## Ra2AuI3 in P21/m
HSE06 results
theoretical least direct gap: 2.20 eV
theoretical band gap with spin-orbit coupling: 1.89 eV

## Zn2NHF2 in Cc
HSE06 results
theoretical least direct gap: 3.74 eV

## Sr2Ca4Bi2MgSiO6 in Cmcm
HSE06 results
theoretical least direct gap: 1.75 eV

## BaNbF6 in R-3
HSE06 results
theoretical least direct gap: 2.32 eV

## Ti3V2O9 in C2/c
HSE06 results
theoretical least direct gap: 2.35 eV
density: 4.50 g/cm³
energy above competing phases: 30 meV/atom
lab value: density 4.48 g/cm³ (schreyerite, calculated from X-ray cell)

## wolframite-type GaTaO4
HSE06 results
theoretical least direct gap: 5.41 eV
density: 8.22 g/cm³

## MgZrN2 in Fd-3m
HSE06 results
theoretical least direct gap: 1.70 eV
theoretical band gap with spin-orbit coupling: 1.68 eV

## pyrochlore iridate Nd2Ir2O7
r²SCANh results
remark: 4f levels left out
theoretical least direct gap: 0.60 eV
lab value: band gap 0.04 eV (pyrochlore, 5 K, optical conductivity)